First-principles data

Q: What does PET-OMAD-S (machine-learned potential) give for Mn1 V3 (Cmmm) (uniaxially strained by +1.2% along [001])?
A: The atomic volume is 12.2 Å3/atom.

Experiment gives EuTiO3 (Pm-3m) at ambient pressure a volume of 11.91 Å³/atom (diffraction).
Task: estimate the PBEsol result for cubic europium titanium oxide (pressure: 3 GPa).
Answer: atomic volume 11.5 Å3/atom

Task: estimate the PBEsol result for magnesium germanium nitride (P3m1) ((0001) biaxial strain, ε = -1%).
Answer: atomic volume 11.8 Å3/atom

Q: What does rigid-ion Morse (force field) give for ordered Ge0.5Si0.5O2 (C2)?
A: The atomic volume is 17.6 Å3/atom.

Q: What does PET-OMat-S (machine-learned potential) give for NaAuCl2 (Amm2) (at 2 GPa)?
A: The atomic volume is 21.7 Å3/atom.

Q: What does EAM (force field) give for Ag1 Al3 (P4/mmm) ((001) biaxial strain, ε = -2%)?
A: The atomic volume is 16.5 Å3/atom.

Q: What does MEAM (force field) give for Ni5 Pt1 (Cmmm) (uniaxially strained by -2% along [001])?
A: The atomic volume is 11.6 Å3/atom.

In experiments on unstrained AgCrS2 (R3m), the volume is 18.11 Å³/atom (diffraction).
Q: What does PBEsol give for silver chromium disulfide (R3m) ((0001) biaxial strain, ε = -1.5%)?
A: The atomic volume is 17.1 Å3/atom.

Experiment gives unstrained CdS (F-43m) a volume of 24.81 Å³/atom (diffraction).
Q: What does SevenNet-l3i5 (machine-learned potential) give for cubic cadmium(II) sulfide (F-43m) (uniaxially strained by +1% along [111])?
A: The atomic volume is 26.3 Å3/atom.

Experimentally, TiS (P63/mmc) has a volume of 15.18 Å³/atom (diffraction).
Task: estimate the PBEsol result for NiAs-type titanium(II) sulfide.
Answer: atomic volume 14.3 Å3/atom

Task: estimate the PBE+D3(BJ) result for ordered GaSe0.75S0.25 (R3m) ((0001) biaxial strain, ε = -1.6%).
Answer: atomic volume 23.1 Å3/atom

Task: estimate the PBE result for PbGeSi14 (P-42m) (+0.8% uniaxial strain along [001]).
Answer: atomic volume 21.8 Å3/atom